Computed values

Calculations on Tl2MgCoF6 in Fm-3m, no. 225 with r2SCAN+U shifted to the HSE06 gap yield a n(0) of 1.77, an electronic contribution to the dielectric constant of 3.15, a refractive index at a wavelength of 589 nm of 1.80, an Abbe number of 39, a photon energy hν at the 1 per micron onset of direct absorption of 5.57 eV and a calculated absorption onset relative to the band gap of 0.57 eV.
Calculations on Tb2Co(SO4)2(TeO3)2 in P-1, no. 2 with r2SCAN+U yield a Vzz(Co) of 10.4 ×10²¹ V/m², a quadrupole asymmetry parameter for cobalt of 0.40, an abs(CQ) for Co of 106 MHz, a highest nuclear quadrupole resonance frequency of cobalt of 22.3 MHz, a Vzz(Te) of -49.1 ×10²¹ V/m² and a quadrupole asymmetry parameter for tellurium of 0.13.
With r2SCAN meta-GGA, we obtain for TiPtGa2 in Cmcm, no. 63 a resistivity–mean free path product along the worst axis of 22.0 ×10⁻¹⁶ Ω m² and a degree of spin polarization of the current of 6 %.
Calculations on NiSn4 in P4/mmm with r2SCAN meta-GGA yield a Ni 3d partial density of states at the Fermi level per eV per Ni atom of 0.47, a Sn 5s partial density of states at the Fermi level per eV per Sn atom of 0.087 and a Sn 5p partial density of states at the Fermi level per eV per Sn atom of 0.30.
Calculations on Y3Rh4In in P4/mmm, no. 123 with r2SCAN meta-GGA yield a lightness (L*) of 74, a CIELAB red-green coordinate a* of 3, a yellowness (b*) of 10 and a chroma (C*ab) of 11.
With HSE06 hybrid DFT, we obtain for C22H22Cl2S2 in P-1, no. 2 a calculated electronic band gap of 3.25 eV.
With r2SCAN meta-GGA, we obtain for Ir2MoIn in P4/mmm, no. 123 a spectral reflectance R(λ) at 450 nm of 51 %, a spectral reflectance R(λ) at 550 nm of 59 %, a spectral reflectance R(λ) at 633 nm of 59 % and a spectral reflectance R(λ) at 650 nm of 60 %.
With r2SCAN meta-GGA, we obtain for Ir8Cu in I4/mmm a Vzz(Cu) of -0.16 ×10²¹ V/m², a quadrupole asymmetry parameter for copper of 0.00, an abs(CQ) for Cu of 0.833 MHz and a highest nuclear quadrupole resonance frequency of copper of 0.416 MHz.
With r2SCAN meta-GGA, we obtain for Pt15CuZn4 in P4/mmm, no. 123 a Fermi-level density of states g(EF) in the presence of SOC of 0.85 per eV per atom and a spin-orbit-corrected cohesive energy E_coh of 4.64 eV/atom.
Calculations on ZrTi5 in C2/c, no. 15 with r2SCAN meta-GGA yield a Bader volume averaged over Zr sites of 23.0 Å³ and a Bader volume averaged over Ti sites of 17.2 Å³.
With HSE06 hybrid DFT, we obtain for ZnHPO4·H2O in P-1 a calculated lowest direct bandgap of 6.50 eV and a calculated band gap including spin-orbit coupling of 6.34 eV.
Calculations on Ca2TaMoO6 in C2/m, no. 12 with r2SCAN+U shifted to the HSE06 gap yield a calculated absorption onset relative to the band gap of 0.59 eV, a photon energy hν at the 10 per micron onset of direct absorption of 3.18 eV, an absorption coefficient at 589 nm from direct transitions of 0.00 per μm and a limiting efficiency of a 0.5-micrometre-thick solar cell based on the direct absorption spectrum of 4.3 %.
With r2SCAN+rVV10, we obtain for Ba6Te3SeS2 in C2/m, no. 12 a ∂Eg/∂p of -54.0 meV/GPa, a calculated volume deformation potential of the band gap aV of 2.03 eV, a calculated derivative of the smallest direct gap with respect to ln V of 2.06 eV and a bulk modulus −V(∂P/∂V) of 37.6 GPa.
Calculations on Rb2La2NpS6 in C2/m, no. 12 with r2SCAN+rVV10 yield a CBM effective mass of 5.10 m_e.
Calculations on HI in C2/c with HSE06 hybrid DFT yield a calculated lowest direct bandgap of 4.23 eV, a calculated band gap including spin-orbit coupling of 3.99 eV and a calculated lowest direct energy gap with spin–orbit effects of 3.99 eV.
In the lab, Cs3Cr2I9 (P63/mmc) shows a volume of 40.33 Å³/atom (diffraction). With r2SCAN+U+rVV10, we obtain for Cs3Cr2I9 in P63/mmc, no. 194 a volume of 40.2 Å³/atom.
Calculations on BaCuZn2F8 in P-1, no. 2 with r2SCAN meta-GGA yield a formation enthalpy of -2.72 eV/atom.
Calculations on Ra2Ca2P2O in I4/mmm, no. 139 with r2SCAN+rVV10 yield a volume of 26.6 Å³/atom.
Calculations on Zn2VO4(OH) in Pnma, no. 62 with r2SCAN shifted to the HSE06 gap yield a na(589 nm) of 2.06, an index of refraction along b at a wavelength of 589 nm of 2.04 and an index of refraction along c at a wavelength of 589 nm of 2.06.
Calculations on CsNa2VO4 in I-42m with r2SCAN shifted to the HSE06 gap yield a photon energy hν at the 1 per micron onset of direct absorption of 5.41 eV, a calculated absorption onset relative to the band gap of 0.22 eV, a photon energy hν at the 10 per micron onset of direct absorption of 5.67 eV, an absorption coefficient at 589 nm from direct transitions of 0.00 per μm and a limiting efficiency of a 0.5-micrometre-thick solar cell based on the direct absorption spectrum of 0.0 %.
Calculations on Ba6AsTe2At3 in C2/m, no. 12 with r2SCAN+rVV10 yield a N(EF) of 0.44 per eV per atom.
With r2SCAN meta-GGA, we obtain for CuAl in P4/nmm, no. 129 a resistivity–mean free path product along the worst axis of 14.2 ×10⁻¹⁶ Ω m².
With r2SCAN meta-GGA, we obtain for Pd12AgAl3 in P4/mmm, no. 123 an ε″ (interband, 0.5 eV) of 119, an ε″ (interband, 0.75 eV) of 74, an ε″ (interband, 1 eV) of 39, an ε″ (interband, 1.25 eV) of 28, an ε″ (interband, 1.5 eV) of 23 and an ε″ (interband, 2 eV) of 21.
Calculations on YSc2HfP4 in P2/m, no. 10 with r2SCAN meta-GGA yield a formation enthalpy of -1.67 eV/atom.
With r2SCAN+rVV10, we obtain for La3ZnN in Pnma, no. 62 a single-crystal elastic constant C11 of 107 GPa, a single-crystal elastic constant C12 of 40.3 GPa, a single-crystal elastic constant C13 of 54.4 GPa, a single-crystal elastic constant C22 of 102 GPa, a single-crystal elastic constant C23 of 48.6 GPa and a single-crystal elastic constant C33 of 101 GPa.
Calculations on V7Au in I4/mmm, no. 139 with r2SCAN meta-GGA yield a Bader volume averaged over V sites of 12.4 Å³ and a Bader volume averaged over Au sites of 22.2 Å³.
Calculations on InRhF6 in R-3 with r2SCAN meta-GGA yield a nearest-neighbour bond length d(Rh–F) of 1.98 Å and a nearest-neighbour bond length d(In–F) of 2.08 Å.
Calculations on LaYPd2 in Amm2, no. 38 with r2SCAN meta-GGA yield a single-crystal elastic constant C11 of 106 GPa, a single-crystal elastic constant C12 of 65.1 GPa, a single-crystal elastic constant C13 of 75.5 GPa, a single-crystal elastic constant C22 of 99.2 GPa, a single-crystal elastic constant C23 of 57.0 GPa and a single-crystal elastic constant C33 of 113 GPa.
With r2SCAN meta-GGA, we obtain for La2Mg3Cu2 in C2/m, no. 12 an ε″ (interband, 3 eV) of 7.5 and an ε″ (interband, 5 eV) of 5.3.
Calculations on Y3C5 in P4/mmm, no. 123 with r2SCAN meta-GGA yield an ε″ (interband, 3 eV) of 4.0 and an ε″ (interband, 5 eV) of 6.0.
Calculations on MgTiSn(PO4)3 in R3c with r2SCAN+U yield a CBM effective mass of 0.55 m_e.
Calculations on K4Au2SbAs in Amm2 with r2SCAN+rVV10 yield an abs(CQ) for As of 73.4 MHz and a highest nuclear quadrupole resonance frequency of arsenic of 37.0 MHz.